Simulation summary

Compound  Space group  Functional  Result  lab value
AlMnNi2  No. 225  DFT-r2SCAN  mean linear thermal expansion (1000 K) 11.1 ppm/K; mean linear thermal expansion (1300 K) 11.2 ppm/K  -
CrB-type vanadium monoboride  -  DFT-r2SCAN  mean linear thermal expansion (100 K) 1.1 ppm/K; mean linear thermal expansion (200 K) 3.6 ppm/K; mean linear thermal expansion (300 K) 5.2 ppm/K; mean linear thermal expansion (400 K) 6.1 ppm/K; mean linear thermal expansion (500 K) 6.6 ppm/K; mean linear thermal expansion (700 K) 7.2 ppm/K  -
beta-lutetium disilicate  -  DFT-r2SCAN  mean linear thermal expansion (200 K) 1.1 ppm/K; mean linear thermal expansion (300 K) 2.0 ppm/K; mean linear thermal expansion (400 K) 2.6 ppm/K; mean linear thermal expansion (500 K) 3.0 ppm/K; mean linear thermal expansion (700 K) 3.4 ppm/K; mean linear thermal expansion (1000 K) 3.7 ppm/K  linear thermal expansion coefficient = 5.4 10⁻⁶/K (polycrystal, 295 to 1523 K, dilatometry up to 1250 °C)
zinc-blende gallium monoarsenide  No. 216  DFT-r2SCAN  mean linear thermal expansion (100 K) 2.9 ppm/K; mean linear thermal expansion (200 K) 5.6 ppm/K; mean linear thermal expansion (300 K) 6.4 ppm/K; mean linear thermal expansion (400 K) 6.7 ppm/K; mean linear thermal expansion (500 K) 6.9 ppm/K; mean linear thermal expansion (700 K) 7.0 ppm/K  linear thermal expansion coefficient = 5.7 10⁻⁶/K (293 to 473 K)
FeLaGe3  No. 107  DFT-r2SCAN  mean linear thermal expansion (100 K) 10.0 ppm/K; mean linear thermal expansion (200 K) 13.1 ppm/K; mean linear thermal expansion (300 K) 13.9 ppm/K; mean linear thermal expansion (400 K) 14.2 ppm/K; mean linear thermal expansion (500 K) 14.4 ppm/K; mean linear thermal expansion (700 K) 14.5 ppm/K  -
ordered Sn0.125Ge0.875Te  No. 160  r2SCAN+rVV10  mean linear thermal expansion (100 K) 12.5 ppm/K; mean linear thermal expansion (200 K) 13.5 ppm/K; mean linear thermal expansion (300 K) 13.7 ppm/K; mean linear thermal expansion (400 K) 13.8 ppm/K; mean linear thermal expansion (500 K) 13.8 ppm/K; mean linear thermal expansion (700 K) 13.8 ppm/K  -
ZrSi2  Cmcm  DFT-r2SCAN  mean linear thermal expansion (1000 K) 9.8 ppm/K; mean linear thermal expansion (1300 K) 9.9 ppm/K  -
BaSnSi3O9  P-6c2  DFT-r2SCAN  mean linear thermal expansion (200 K) 1.8 ppm/K; mean linear thermal expansion (300 K) 2.6 ppm/K; mean linear thermal expansion (400 K) 3.2 ppm/K; mean linear thermal expansion (500 K) 3.6 ppm/K; mean linear thermal expansion (700 K) 4.0 ppm/K; mean linear thermal expansion (1000 K) 4.3 ppm/K  -
FeCaO2  No. 113  r2SCAN+U  mean linear thermal expansion (1000 K) 10.3 ppm/K; mean linear thermal expansion (1300 K) 10.4 ppm/K  -
InCd2AgS4  No. 121  r2SCAN+rVV10  mean linear thermal expansion (200 K) 2.1 ppm/K; mean linear thermal expansion (300 K) 3.1 ppm/K; mean linear thermal expansion (400 K) 3.5 ppm/K; mean linear thermal expansion (500 K) 3.7 ppm/K; mean linear thermal expansion (700 K) 3.9 ppm/K; mean linear thermal expansion (1000 K) 4.0 ppm/K  -
Gd2TiO5  Pnma  DFT-r2SCAN  mean linear thermal expansion (1000 K) 8.9 ppm/K; mean linear thermal expansion (1300 K) 9.0 ppm/K  -
cubic BaF2  Fm-3m  DFT-r2SCAN  mean linear thermal expansion (100 K) 11.0 ppm/K; mean linear thermal expansion (200 K) 16.5 ppm/K; mean linear thermal expansion (300 K) 18.0 ppm/K; mean linear thermal expansion (400 K) 18.6 ppm/K; mean linear thermal expansion (500 K) 18.8 ppm/K; mean linear thermal expansion (700 K) 19.1 ppm/K  -
perovskite calcium ruthenium trioxide  -  DFT-r2SCAN  mean linear thermal expansion (1000 K) 10.9 ppm/K  -
MnCaGe  No. 129  DFT-r2SCAN  mean linear thermal expansion (100 K) 9.5 ppm/K; mean linear thermal expansion (200 K) 13.2 ppm/K; mean linear thermal expansion (300 K) 14.1 ppm/K; mean linear thermal expansion (400 K) 14.4 ppm/K; mean linear thermal expansion (500 K) 14.6 ppm/K; mean linear thermal expansion (700 K) 14.7 ppm/K  -
ordered GaAs0.875P0.125  No. 216  DFT-r2SCAN  mean linear thermal expansion (100 K) 2.8 ppm/K; mean linear thermal expansion (200 K) 5.6 ppm/K; mean linear thermal expansion (300 K) 6.4 ppm/K; mean linear thermal expansion (400 K) 6.7 ppm/K; mean linear thermal expansion (500 K) 6.9 ppm/K; mean linear thermal expansion (700 K) 7.1 ppm/K  -
rhombohedral moly disulfide  -  r2SCAN+rVV10  mean linear thermal expansion (100 K) 4.2 ppm/K; mean linear thermal expansion (200 K) 6.5 ppm/K; mean linear thermal expansion (300 K) 7.5 ppm/K; mean linear thermal expansion (400 K) 7.9 ppm/K; mean linear thermal expansion (500 K) 8.1 ppm/K; mean linear thermal expansion (700 K) 8.3 ppm/K  MoS2 (hexagonal, P63/mmc): linear thermal expansion coefficient = 5.84 10⁻⁶/K (polycrystal, 300 to 810 K, pellet, 95% dense)
CoCrO4  Cmcm  r2SCAN+U  mean linear thermal expansion (100 K) 4.7 ppm/K; mean linear thermal expansion (200 K) 8.4 ppm/K; mean linear thermal expansion (300 K) 9.8 ppm/K; mean linear thermal expansion (400 K) 10.5 ppm/K; mean linear thermal expansion (500 K) 10.9 ppm/K; mean linear thermal expansion (700 K) 11.3 ppm/K  -
orthorhombic calcium metastannate  -  DFT-r2SCAN  mean linear thermal expansion (1000 K) 10.0 ppm/K; mean linear thermal expansion (1300 K) 10.1 ppm/K  -
L12 titanium trialuminide  -  DFT-r2SCAN  mean linear thermal expansion (1000 K) 12.7 ppm/K; mean linear thermal expansion (1300 K) 12.9 ppm/K  -
In7Sr11  No. 225  DFT-r2SCAN  mean linear thermal expansion (1000 K) 17.5 ppm/K  -
tetragonal yttrium digermanate  -  DFT-r2SCAN  mean linear thermal expansion (1000 K) 5.7 ppm/K; mean linear thermal expansion (1300 K) 5.8 ppm/K  -
C40 niobium disilicide  -  DFT-r2SCAN  mean linear thermal expansion (100 K) 2.9 ppm/K; mean linear thermal expansion (200 K) 6.2 ppm/K; mean linear thermal expansion (300 K) 7.4 ppm/K; mean linear thermal expansion (400 K) 7.9 ppm/K; mean linear thermal expansion (500 K) 8.1 ppm/K; mean linear thermal expansion (700 K) 8.3 ppm/K  linear thermal expansion coefficient = 11.7 10⁻⁶/K (273 to 1473 K)
double perovskite strontium yttrium ruthenate  -  DFT-r2SCAN  mean linear thermal expansion (1000 K) 9.7 ppm/K  -
CrB-type scandium monosilicide  -  DFT-r2SCAN  mean linear thermal expansion (100 K) 4.0 ppm/K; mean linear thermal expansion (200 K) 8.0 ppm/K; mean linear thermal expansion (300 K) 9.3 ppm/K; mean linear thermal expansion (400 K) 9.9 ppm/K; mean linear thermal expansion (500 K) 10.2 ppm/K; mean linear thermal expansion (700 K) 10.5 ppm/K  linear thermal expansion coefficient = 9.4 10⁻⁶/K (293 to 853 K)
orthorhombic ruthenium ditelluride  -  DFT-r2SCAN  mean linear thermal expansion (100 K) 4.8 ppm/K; mean linear thermal expansion (200 K) 7.0 ppm/K; mean linear thermal expansion (300 K) 7.5 ppm/K; mean linear thermal expansion (400 K) 7.7 ppm/K; mean linear thermal expansion (500 K) 7.8 ppm/K; mean linear thermal expansion (700 K) 7.9 ppm/K  -
Sc4Ge2O  I4/mmm  DFT-r2SCAN  mean linear thermal expansion (100 K) 9.4 ppm/K; mean linear thermal expansion (200 K) 12.5 ppm/K; mean linear thermal expansion (300 K) 13.5 ppm/K; mean linear thermal expansion (400 K) 14.0 ppm/K  -
InRhCa  No. 62  DFT-r2SCAN  mean linear thermal expansion (1000 K) 13.2 ppm/K  -
hexagonal La2O2S  P-3m1  DFT-r2SCAN  mean linear thermal expansion (100 K) 5.2 ppm/K; mean linear thermal expansion (200 K) 8.4 ppm/K; mean linear thermal expansion (300 K) 9.4 ppm/K; mean linear thermal expansion (400 K) 9.8 ppm/K; mean linear thermal expansion (500 K) 10.0 ppm/K; mean linear thermal expansion (700 K) 10.2 ppm/K  linear thermal expansion coefficient = 3 10⁻⁶/K (hexagonal, single crystal, in the basal plane)
TlPd3H  No. 221  DFT-r2SCAN  mean linear thermal expansion (100 K) 15.9 ppm/K; mean linear thermal expansion (200 K) 22.0 ppm/K; mean linear thermal expansion (300 K) 25.0 ppm/K; mean linear thermal expansion (400 K) 26.0 ppm/K; mean linear thermal expansion (500 K) 26.0 ppm/K; mean linear thermal expansion (700 K) 27.0 ppm/K  -
YBiO3  R3c  DFT-r2SCAN  mean linear thermal expansion (1000 K) 1.4 ppm/K; mean linear thermal expansion (1300 K) 1.4 ppm/K  -
AgSrAs  No. 194  DFT-r2SCAN  mean linear thermal expansion (100 K) 12.7 ppm/K; mean linear thermal expansion (200 K) 15.1 ppm/K; mean linear thermal expansion (300 K) 15.6 ppm/K; mean linear thermal expansion (400 K) 15.8 ppm/K; mean linear thermal expansion (500 K) 15.9 ppm/K; mean linear thermal expansion (700 K) 16.0 ppm/K  -
NiCu3  Pm-3m  DFT-r2SCAN  mean linear thermal expansion (100 K) 8.2 ppm/K; mean linear thermal expansion (200 K) 12.3 ppm/K; mean linear thermal expansion (300 K) 13.5 ppm/K; mean linear thermal expansion (400 K) 13.9 ppm/K; mean linear thermal expansion (500 K) 14.2 ppm/K; mean linear thermal expansion (700 K) 14.4 ppm/K  -